Simulation summary

Compound & Symmetry & System & Method & Remark & Result & experiment \\
\hline
Sr$_2$HfSnO$_6$ & P4/mmm, #123 & - & DFT-PBE & doubtful & calculated energy band gap 2.4 eV & - \\
PbNdZnTaO$_6$ & F$\bar{4}$3m, #216 & external pressure of 15 GPa & DFT-PBE & - & mean atomic volume 12 A^3/atom & - \\
Ni$_2$Y & Fd$\bar{3}$m, #227 & - & PET-OMat-S (machine-learned potential) & - & v$_L$ (polycrystal) 4.904 km s⁻¹; polycrystalline shear wave velocity 2.509 km s⁻¹; θ$_D$ from the mean sound velocity 337.0 K & Ni2Y (F-43m): Debye temperature 295 K (polycrystal, calorimetric, Cp/T against T² below 4 K) \\
SrZrNi$_4$P$_4$ & C2/m, #12 & - & DFT-PBEsol & - & mean atomic volume 14 A^3/atom & - \\
Ga4TeSe3 & P3m1 & -0.75% uniaxial strain along [1-100] & HSE06@PBE & - & calculated energy band gap 1.2 eV & - \\
InGaAsP & Cm, #8 & - & HSE06@PBE & - & calculated E$_g$ (direct) 0.842 eV & - \\
Ta2Nb2C3 & I4/mmm & - & PET-OMat-S (machine-learned potential) & - & mean atomic volume 13 A^3/atom & - \\
Zn3SeTe2 & P3m1 & -1% biaxial strain in the (0001) plane & Stillinger-Weber (force field) & - & E$_{strain}$ 2.270 meV/atom; half-trace of the in-plane stress tensor (compression negative) -1.440 GPa & - \\